First-principles data

rev-vdW-DF2 gives W3MoSe8 (P-6m2, #187) a volume of 20.6 Å³/atom.

vdW-DF2 gives YScN2 (P4/mmm, #123) (uniaxial [110] strain of +2%) a volume of 14.1 Å³/atom.

MACE-MPA-0 (machine-learned potential) gives Hf2ZrTiO8 (Amm2, #38) a volume of 11.2 Å³/atom.

PET-OMAD-S (machine-learned potential) gives Hf2VCN2 (Imm2, #44) (remark: not the ground state) a volume of 10.7 Å³/atom.

r²SCAN gives Zn5SeTe4 (Imm2, #44) a volume of 27.3 Å³/atom.

AM05 gives cubic ZrN (ε_biax = +2.4% in the (001) plane) a volume of 12.2 Å³/atom. Experimentally, unstrained ZrN (Fm-3m) has a volume of 11.99 Å³/atom (diffraction).

LDA predicts that Ge2InSbSe5 (R3m, #160) has a volume of 23.6 Å³/atom.

SevenNet-0 (machine-learned potential) predicts that Ti3VSi8 (Amm2, #38) has a volume of 14.0 Å³/atom.

rigid-ion Morse (force field) gives TiSi3O8 (P-4m2, #115) (uniaxial [001] strain of -1%) a volume of 18.4 Å³/atom.

PET-OMat-S (machine-learned potential) gives TaSi5C6 (P3m1, #156) a volume of 11.1 Å³/atom.

PBEsol predicts that GaAl2N3 (P3m1, #156) (ε_biax = -0.5% in the (0001) plane) has a volume of 10.7 Å³/atom.

PET-OMAD-S (machine-learned potential) predicts that BaPbZr2O6 (I4mm) (-0.8% biaxial strain in the (001) plane) has a volume of 14.4 Å³/atom.

PBEsol gives β-Nb2N (ε_biax = -1.2% in the (0001) plane) a volume of 13.0 Å³/atom.

PBE gives Sn4S5SeTe2 (Cm, #8) a volume of 27.7 Å³/atom.

SevenNet-0 (machine-learned potential) predicts that CoNi3Al4 (Im-3m, #229) (ε_biax = +1% in the (001) plane) has a volume of 12.0 Å³/atom.

PBE+U gives AgCo2BiO4 (P4/nmm, #129) a volume of 15.8 Å³/atom.

BLYP gives W2MoN3 (Amm2, #38) (ε_biax = +1.5% in the (010) plane) a volume of 11.0 Å³/atom.

PBE+D3(BJ) gives NbSSe (R3m) (-1.6% biaxial strain in the (0001) plane) a volume of 19.1 Å³/atom.

PBE+D3(BJ) predicts that CdHgSe2 (R3m, #160) has a volume of 29.0 Å³/atom.

PET-MAD-S 1.6 (machine-learned potential) predicts that C3Si5 (P3m1, #156) has a volume of 12.3 Å³/atom.

LDA predicts that InGa3N4 (P3m1, #156) (ε_biax = +0.5% in the (0001) plane) has a volume of 12.3 Å³/atom.

PET-OMat-S (machine-learned potential) gives CoNiGeSi (Pm, #6) a volume of 12.7 Å³/atom.

r²SCAN predicts that Na2TaNbO6 (P4/mmm) (at 12 GPa) has a volume of 11.7 Å³/atom.

LDA gives Sn3S5Se (P3m1, #156) (under an applied pressure of 1.5 GPa) a volume of 21.2 Å³/atom.